crystal & space group & case & method & remark & result & experiment \\
\hline
Hf$_2$SnSiO$_8$ & I$\bar{4}$m2, #119 & (100) plane strained biaxially by +3% & r2SCAN+D3(BJ)-ATM & - & calculated bandgap energy 3.61 eV & - \\
Sr$_2$NbTiO$_6$ & P4/mmm, #123 & under 8 GPa pressure & SevenNet-0 (machine-learned potential) & - & mean atomic volume 12.5 Å3/atom & - \\
Zr$_2$MoRu$_3$Si$_3$ & Amm2, #38 & (001) plane strained biaxially by +0.75% & r2SCAN & - & electronic DOS in a window of about ±0.2 eV centered on the Fermi energy 0.561 states/eV per atom; strain energy 1.940 meV per atom; average in-plane stress (tensile positive) 2.683 GPa & - \\
Ta$_2$WC$_3$ & C2/m, #12 & (001) plane strained biaxially by +1% & revPBE & - & electronic DOS in a window of about ±0.4 eV centered on the Fermi energy 0.364 states/eV per atom & - \\
MgS & P63mc & -1.5% biaxial strain in the (11-20) plane & LDA & - & reciprocal of the direction-averaged inverse hole effective mass 0.631 m_0; strain energy 2.595 meV per atom; average in-plane stress (tensile positive) -1.107 GPa & - \\
Be3CdS3Se & R3m & - & PET-OMat-S (machine-learned potential) & - & incompressibility 71 GPa & - \\
L10 PtCo & - & - & MACE-MPA-0 (machine-learned potential) & not the ground state & mean atomic volume 13.5 Å3/atom & volume 13.34 Å³/atom (diffraction) \\
ScAlO$_3$ & I4/mcm, #140 & under 12 GPa pressure & PBEsol & - & mean atomic volume 8.9 Å3/atom & ScAlO3 (Pnma) at ambient pressure: volume 9.30 Å³/atom (293 K, diffraction) \\
V3GeTe5Se & Fmm2 & - & PET-MAD-S 1.6 (machine-learned potential) & - & wavenumber of the lowest-lying optical phonon at the Brillouin zone centre (negative if imaginary) 67.94 cm-1 & - \\
Sr$_4$HgCdGe$_2$ & R$\bar{3}$m, #166 & - & SCAN & - & calculated bandgap energy 0.00 eV & - \\
OsRuAl$_4$ & C2/m, #12 & shear strain of +1.2% between the [010] and [100] directions & PBEsol & - & strain energy 1.122 meV per atom; σ$_{shear}$ 2.171 GPa & - \\
zinc-blende AlAs & F-43m & +3% uniaxial strain along [001] & PBE & without LO-TO splitting & maximum zone-center phonon frequency (no LO-TO splitting) 343 cm-1 & unstrained AlAs (zinc blende, F-43m): highest zone-centre phonon 363 cm⁻¹ (Raman) \\
Zn$_2$NI & - & two-dimensional crystal & WC & doubtful & CBM depth below vacuum 3.97 eV & - \\
Lu$_2$ScAlO$_6$ & P4/mmm, #123 & - & PBEsol & - & calculated bandgap energy 2.50 eV & - \\
InGaSSe & P3m1, #156 & - & PBE+D3(BJ) & - & E$_{form}$ -0.57 eV per atom & - \\
Pt$_3$Pd$_2$Ni$_3$Si$_4$ & Pm, #6 & +1% [001] uniaxial strain & PBE & - & a-axis length 6.290 Å; cell parameter along the b axis 3.570 Å; c 7.252 Å; density ρ 11.08 g/cm³; mean distance to the closest neighbouring atom 2.351 Å; minimum first-shell coordination distance d$_{min}$ of Si 2.216 Å & - \\
RbH2PO3Te & Cm & - & PBEsol & doubtful & reciprocal of the direction-averaged inverse hole effective mass 1.545 m_0 & - \\
Sr$_2$Hg$_4$CdIn & R$\bar{3}$m, #166 & - & PBE & - & mean atomic volume 27.8 Å3/atom & - \\
Co10Pd5Ni & Pm & - & PBEsol & - & mean atomic volume 11.9 Å3/atom & - \\
MgFeO$_2$ & R$\bar{3}$m, #166 & +2% [1$\bar{1}$00] uniaxial strain & PBE & - & electronic DOS in a window of about ±0.2 eV centered on the Fermi energy 0.451 states/eV per atom; average band velocity magnitude at E$_F$ 1.961 10⁵ m/s; spin polarisation of the electronic states near the Fermi level -100 %; maximum spin magnetic moment on a single atom 3.499 μB; strain energy 2.372 meV per atom; tension-positive uniaxial stress 4.139 GPa & - \\
PbSb2O6-type SrSb2O6 & P-31m & - & CHGNet 0.3.0 (machine-learned potential) & - & mean atomic volume 14.9 Å3/atom & volume 14.35 Å³/atom (294 K, diffraction) \\
Li$_2$NiMn$_3$O$_8$ & R$\bar{3}$m, #166 & (0001) plane strained biaxially by +1% & HSE06 & not the ground state & net magnetic moment μ 0.79 μB per atom & unstrained LiNi0.5Mn1.5O4 (alloy, spinel): saturation moment per atom 0.469 μB (4.2 K) \\
InI & Fm$\bar{3}$m, #225 & - & PBE0 & - & calculated bandgap energy 2.38 eV & - \\
cubic perovskite BaMoO3 & Pm-3m & at 20 GPa & r2SCAN & - & wavenumber of the lowest-lying optical phonon at the Brillouin zone centre (negative if imaginary) 171.8 cm-1 & - \\
CdSe & Fm-3m & - & PBE & - & a-axis length 5.748 Å; density ρ 6.695 g/cm³; mean distance to the closest neighbouring atom 2.874 Å & CdSe (P63mc): density 5.66 g/cm³ \\
Sr$_2$LuIn & Fm$\bar{3}$m, #225 & - & PET-OMat-S (machine-learned potential) & - & E$_{form}$ 0.00 eV per atom & - \\
MoGeNi & I4mm & - & MACE-MPA-0 (machine-learned potential) & - & incompressibility 176 GPa & - \\
CdMn$_3$Se$_4$ & P3m1, #156 & - & PBE & - & maximum spin magnetic moment on a single atom 4.290 μB & - \\
Mg$_4$SiGe$_3$N$_8$ & P1, #1 & - & PBE & - & calculated E$_g$ (direct) 2.606 eV & - \\
Ta2CO & P-6m2 & - & SevenNet-0 (machine-learned potential) & - & incompressibility 234 GPa & - \\
ordered Hf$_{0.5}$Ti$_{0.5}$O$_2$ & P4/nbm, #125 & - & PBEsol & - & a-axis length 5.028 Å; c 4.854 Å; density ρ 7.859 g/cm³; mean distance to the closest neighbouring atom 1.916 Å; minimum first-shell coordination distance d$_{min}$ of Ti 1.865 Å; maximum distance from Ti to its first-shell neighbors 1.865 Å & Hf0.5Ti0.5O2 (Pbcn): density 7.21 g/cm³ \\
ordered NiGe$_{0.5}$Si$_{0.5}$ & P4/mmm, #123 & - & WC & - & calculated bandgap energy 0.00 eV & - \\